First-principles data

When W₃C (space group Pnma) is calculated with DFT-PBEsol, the average volume per atom is 12.8 A^3/atom.

When Ga₅InFe₂Y₈ (space group I4/mmm) is calculated with DFT (r2SCAN), the E_f is -0.44 eV/atom.

We ran DFT (r2SCAN) on CoRhTiGe (space group R3m) (+0.8% biaxial strain in the (0001) plane) and found that its magnetization M is 0.00 μ_B/atom.

When C₄H₁₁NO₂ (space group P2₁/c) (at 1.5 GPa) is calculated with rVV10, the average volume per atom is 7.0 A^3/atom. Experimentally, C4H11NO2 (P21/c) at ambient pressure has a volume of 7.95 Å³/atom (200 K, diffraction).

When Mn₇Nb₆ (space group R3̄m) is calculated with AM05, the near-Fermi-level density of states (DOS, window half-width ≈ 0.4 eV) is 1.351 states/eV per atom.

When Nb₂Na₂Se₃Te (space group P3m1) is calculated with mBEEF, the average volume per atom is 21.1 A^3/atom.

When NbS (space group P4/nmm) is calculated with DFT (r2SCAN) (remark: doubtful), the average Fermi velocity is 4.679 10⁵ m/s.

We ran HSE06+D3(BJ) on C₃H₃N₃S₃ (space group P1̄) (at 1 GPa) and found that its calculated energy gap is 2.91 eV.

We ran DFT-PBEsol on CuCoTa₂ (space group I4/mmm) and found that its E_f is 0.01 eV/atom.

When MnB₂ (space group R3̄m) is calculated with OFR2, the near-Fermi-level density of states (DOS, window half-width ≈ 0.2 eV) is 0.583 states/eV per atom.

When Co₂IrW₂Si₄ (space group P3m1) is calculated with DFT (r2SCAN), the near-Fermi-level density of states (DOS, window half-width ≈ 0.2 eV) is 0.590 states/eV per atom, the G_VRH is 85.59 GPa, the VRH Young's modulus is 227.0 GPa, the second-order elastic constant C11 is 337.7 GPa, the second-order elastic constant C12 is 166.9 GPa and the second-order elastic constant C13 is 149.5 GPa.

We ran optB86b-vdW on Si₂H₇N₃O₂ (space group P1̄) (remark: doubtful) and found that its hole effective mass (harmonic mean over directions) is 7.884 m₀.

We ran PET-MAD-S 1.6 (machine-learned potential) on CuPt-ordered GaInAs₂ and found that its energy difference ΔE with respect to the Cmmm phase is -618.0 meV/atom.

When ZnS (space group I4/m) is calculated with hybrid DFT (HSE06), the volumetric mass density is 3.406 g/cm^3, the ⟨d_NN⟩ is 2.300 Å, the lattice parameter a is 9.919 Å, the unit-cell edge length c is 3.863 Å and the average distance from the S site to its 4 nearest neighbors is 2.361 Å. Experimentally, ZnS (wurtzite 2H, P63mc) has a density of 4.084 g/cm³ (X-ray density).

We ran DFT (r2SCAN) on Ca3Mg2Au2P4 (space group P-3m1) and found that its R at 589 nm is 36.43 %, its n(589 nm) is 3.957, its extinction coefficient k at 589 nm is 0.571, its n(193 nm) is 1.407 and its extinction coefficient k at 193 nm is 2.156.

When Ge2TiSnO6 (space group Fm-3m) is calculated with HSEsol, the calculated smallest valence-to-conduction band gap at the same k-point is 3.067 eV.